Within HSE06, MoNi2Ru2 [I4mm] ([001], [110] shear strain component = +1.5%) is found to have a calculated E_gap of 0.00 eV.
Within HSE06, Cl6GeSbTl [P312] (lattice fixed to that of TlGeSbBr6) is found to have a calculated E_gap of 3.42 eV.
Within r²SCAN+SOC, Pd8TeS [P-4] is found to have a calculated E_gap of 0.00 eV.
Within PBEsol, Al2CoTi [Cmmm] (remark: doubtful: it relaxed to a cell whose proportions differ from the given one's by over 8%) is found to have a calculated E_gap of 0.00 eV.
Within PBEsol, CuInSSe [I212121] is found to have a calculated E_gap of 0.00 eV. Experimentally, CuInSSe (alloy, I-42d) has a band gap of 1.2 eV.
Within WC, MgS3Se2Zn4 [R3m] is found to have a calculated E_gap of 1.72 eV.
Ba5SrB2P2O6 [P-6m2] was studied in PBEsol, where its calculated E_gap equals 1.55 eV.
NaPSn [P3m1] was studied in HSE06, where its calculated E_gap equals 1.14 eV. In the lab, NaPSn (P63mc) shows a band gap of 0.95 eV (powder, diffuse reflectance).
As3B5PSb [R3m] was studied in r²SCAN0, where its calculated E_gap equals 1.96 eV.
Within TM, Nb2Ta [C2/m] is found to have a calculated E_gap of 0.00 eV.
MgTaPt2 [Pmm2] was studied in HISS+SOC, where its calculated E_gap equals 0.00 eV.
Within HSE12s+SOC, GeLi2Se3 [Imm2] is found to have a calculated E_gap of 1.53 eV.
STeW [F-43m] (lattice fixed to that of SnSTe) was studied in HSE12, where its calculated E_gap equals 0.00 eV.
BeH2 [I-42d] (-3.6% axial strain along [100] at fixed cross-section) was studied in GW (G0W0 from HSE06), where its calculated E_gap equals 7.57 eV.
Within rSCAN, AuY4Zn [P4/mmm] is found to have a calculated E_gap of 0.00 eV.
Within HSE06, B3 BeTe ([110], [001] shear strain component = +3.38%) is found to have a calculated E_gap of 2.54 eV. In experiments on unstrained BeTe (F-43m), the band gap is 2.8 eV (indirect).